With DFT (LDA), we obtain for cubic La3YN4 (#221) (remark: doubtful: it includes the strain energy of another functional's geometry) a LaN–YN mixing energy (Fm-3m endmembers as reference) of 63.61 meV/atom. Calculations on monoclinic Hg2InGa3Se8 (#5) with PET-OMat-S (machine-learned potential) yield a ΔEf of -0.49 eV atom⁻¹. Calculations on the (11-20) surface of PbCdSeTe (R3m) (4.4 Å film) with WC yield an ionization energy of 5.27 eV. Calculations on the (11-20) surface of SnGe4Si (P3m1) (8.3 Å film, hydrogen-capped) with r²SCAN+D3(BJ)-ATM yield a theoretical minimum direct energy gap of 1.430 eV. Calculations on monoclinic CaCdBr4 (#12) with PBE+D3(BJ) yield an a of 12.81 Å, a lattice parameter b of 4.104 Å, a unit cell dimension c of 7.079 Å, a mass density of 4.288 g/cc, an average nearest-neighbor distance ⟨dNN⟩ of 2.821 Å and a β (conventional cell) of 100.7 degrees. Calculations on monoclinic Ca2BrCl3 (#6) with DFT (PBEsol) yield a volume per atom of 28.5 Å³ per atom. With PET-OMat-S (machine-learned potential), we obtain for the (10-10) surface of PtPdSi (P-62m) (11.2 Å film) a γ_surf of 1.50 J/m^2. With PET-MAD-S 1.6+D3(BJ) (machine-learned potential), we obtain for a two-dimensional structure of trigonal BiSbI6 (#149) (1 layer) a cleavage energy Ecl of 0.18 J/m^2. Calculations on a neutral Li vacancy (V_Li) in tetragonal LiOH (lithium hydroxide) (#129) (48-atom cell) with r²SCAN+D3(BJ) yield a total magnetization of the cell of 1 μB and a max. atomic spin moment ms of 0.073 μB. With rev-vdW-DF2, we obtain for a sheet of H2NiO2 (P-3m1) (1 layer) an ionization energy of 2.56 eV. With HSE06@PBE, we obtain for a (010) slab of monoclinic AlGaAs2 (#8) (17.9 Å film) a theoretical minimum direct energy gap of 2.090 eV. Calculations on a (0001) slab of trigonal CaMg2Bi2 (#164) (15.2 Å film) with DFT (PBEsol) yield a γ_surf of 0.56 J/m^2. With PBE0@PBE, we obtain for a (100) slab of tetragonal yttrium oxychloride (#129) (9.8 Å film) a theoretical minimum direct energy gap of 6.730 eV. Calculations on a two-dimensional structure of monoclinic Ga3SeS2 (#12) (2 layers) with DFT (LDA) yield an electron affinity χ of 4.29 eV. With PET-OMat-S (machine-learned potential), we obtain for theta-CuGa2 (P4/mmm) a ΔEf of -0.08 eV atom⁻¹. Calculations on the (11-20) surface of NaBiTe2 (R3m) (5.2 Å film) with DFT (PBEsol) yield an ionization energy of 5.28 eV. Calculations on orthorhombic Cs2Al2As2O7 (#44) with HSE06@PBE yield a theoretical band-gap energy of 4.83 eV. In experiments on Cu (Fm-3m), the mean surface energy is 1.75 J/m² (in ultra high vacuum or helium). Calculations on a (110) slab of Cu (copper) (8.8 Å film) with EAM (force field) yield a γ_surf of 1.48 J/m^2. Calculations on neutral interstitial Pt (Pt_i) in cubic Cs2PtI6 (cesium platinum iodide) (#225) (36-atom cell) with AM05 (remark: doubtful) yield a total magnetization of the cell of 0.160 μB and a max. atomic spin moment ms of 0.021 μB. Calculations on a neutral Sb-on-Se antisite defect (Sb_Se) in hexagonal SbTaS2Se2 (#187) (24-atom cell) with PBE+D3(BJ) yield an average DOS within approximately ±0.4 eV of the Fermi level of 0.316 states/eV per atom. Calculations on orthorhombic Al3As2Sb (#44) with DFT (PBEsol) yield an a of 4.132 Å, a lattice parameter b of 12.38 Å, a unit cell dimension c of 5.832 Å, a mass density of 3.923 g/cc, an average nearest-neighbor distance ⟨dNN⟩ of 2.492 Å and a min. internuclear distance of 2.465 Å. In the lab, BaAg2S2 (P-3m1) shows a = 4.386, c = 7.194 Å (diffraction). With DFT (PBE), we obtain for trigonal BaAg2S2 (#164) an a of 4.414 Å, a unit cell dimension c of 7.263 Å, a mass density of 5.652 g/cc, an average nearest-neighbor distance ⟨dNN⟩ of 2.779 Å and a min. internuclear distance of 2.685 Å. Calculations on tetragonal ScTaO4 (scandium tantalate) (#109) with RPBE yield a hole conductivity effective mass (directional harmonic mean) of 2.304 m_e. Calculations on a (001) slab of γ′-Cu3Al (9.1 Å film) with DFT (r2SCAN) yield a workfunction of 4.58 eV.